Compound & Space group & System & Theory & Remark & Result & observed \\
\hline
β-trisilicon tetranitride & - & -2.4% (0001) biaxial strain & PBEsol & - & volume per atom 10.1 Å^3/atom & unstrained Si3N4 (P63/m): volume = 10.40 Å³/atom (295 K, diffraction) \\
CdMgPI & P3m1 & - & LDA & - & G_VRH 8.32 GPa; Young's modulus (Voigt–Reuss–Hill average) 22.92 GPa; C11 76.31 GPa; C12 41.14 GPa; C13 11.22 GPa & - \\
tungstia (WO3) & Pbca & +1% strain applied along the [001] axis & PBE & doubtful & directionally averaged hole effective mass (harmonic mean) 1.675 m0 & - \\
sodium lanthanum titanate (NaLaTi2O6) & Pmm2 & - & MACE-MPA-0 (machine-learned potential) & without LO-TO splitting & ω_max(Γ) 782 1/cm & - \\
Ge2Si4C & Cm & -3% biaxial strain in the (010) plane, other dimensions held & GFN1-xTB (tight binding) & - & D(E) averaged from about 0.4 eV below to about 0.4 eV above EF 0.102 states/eV per atom & - \\
Pt2CoSi6 & Immm & - & r2SCAN & - & ΔEf -0.45 eV per atom & - \\
TiLaNSe2 & I212121 & - & PBEsol & - & calculated density 6.154 g cm⁻³; mean distance to the closest neighbouring atom 2.374 angstrom; lattice parameter a 6.197 angstrom; b 6.377 angstrom; c 9.796 angstrom; mean Se-site bond distance (CN = 2) 2.618 angstrom & - \\
tetragonal hafnium(IV) oxide & - & -3.6% (001) biaxial strain & PBEsol & - & relative change in the (001) interplanar spacing 1.925 % & - \\
Ag2CuSn & P3m1 & at 8 GPa & optB88-vdW & - & volume per atom 17.4 Å^3/atom & - \\
matlockite-type SrFBr & P4/nmm & - & HSE06@PBE & - & calculated band gap 6.40 eV & - \\
caesium silver bismuth chloride double perovskite & Fm-3m & (111)-plane biaxial strain: -3.6%, cell clamped out of plane & LDA & - & calculated minimum direct energy gap 2.477 eV & - \\
α-samarium metaborate & - & - & PBEsol & - & volume per atom 10.2 Å^3/atom & volume = 10.00 Å³/atom (diffraction) \\